DFT results

We ran r2SCAN on UCuC₂ (uranium copper carbide) (P4/nmm) (remark: doubtful) and found that its formation energy is -0.10 eV per atom.
We ran vdW-DF2 on BaLa₂O₄ (barium lanthanum oxide) (Cmcm) (ε_[100] = +0.75%, uniaxial) and found that its electron effective mass is 0.79 electron masses.
When intermetallic CaPt₄In₂Sn (R3̄m) is calculated with PBEsol, the density of states within about 0.2 eV of the Fermi level is 0.375 states/eV per atom.
When CaLi₄P₂ (calcium lithium phosphide) (R3̄m) is calculated with DD-RSH-CAM, the theoretical smallest direct gap is 2.915 eV.
We ran PBEsol+DMFT on ScHf2Fe9 (R-3m) (+1.5% biaxial strain in the (0001) plane) and found that its largest lasting moment of a d shell in the paramagnet is 1.233 μB, its largest instantaneous moment of a d shell is 2.104 μB and its mass enhancement of the quasiparticles is 2.365.
When intermetallic Ta₄HfW₅ (P4/mmm) is calculated with PBEsol, the lowest optical phonon at the zone centre (negative if imaginary) is 40.37 cm⁻¹.
We ran LDA on TiO2 (Fd-3m) and found that its bulk modulus is 101 GPa. When TiO2 (P42/mnm) is measured, the bulk modulus is 213 GPa (Hill average of measured elastic constants).
We ran r2SCAN on intermetallic HfRhIn₅ (P4/mmm) and found that its volume is 21.5 Å³ per atom.
When Ni₁₁Si₅ (nickel silicide) (Pm3̄m) is calculated with MACE-MPA-0 (machine-learned potential), the lowest optical phonon at the zone centre (negative if imaginary) is -65.97 cm⁻¹.
We ran SevenNet-l3i5 (machine-learned potential) on Rb₃CrTe₄ (rubidium chromium telluride) (I4̄3m) and found that its volume is 42.1 Å³ per atom.
We ran rSCAN on BaLa₂FeO₆ (barium lanthanum iron oxide) (R3̄) (at the lattice parameters of BaSc₂FeO₆) and found that its magnetic moment is 0.20 μB per atom.
When AgAu3Bi4O8 (Imm2) is calculated with HLE17, the hole mass (harmonic mean over directions) is 1.895 m_e.